CaSnO$_{3}$ (P4/mbm, #127) by HSE06 -> volume 12.6 Å³ per atom; vs observed: CaSnO3 (Pm-3m): volume = 10.97 Å³/atom (diffraction)
KInP2S7 (C2), at 0.5 GPa by HSE06 -> volume 25.5 Å³ per atom; vs observed: KInP2S7 (C2) at ambient pressure: volume = 24.74 Å³/atom (diffraction)
Lu$_{4}$AsTe$_{3}$ (Cmmm, #65), pressure: 1 GPa by PET-OMAD-S (machine-learned potential) -> volume 25.7 Å³ per atom
NiW$_{8}$ (I4/mmm, #139) by SG4 -> volume 15.3 Å³ per atom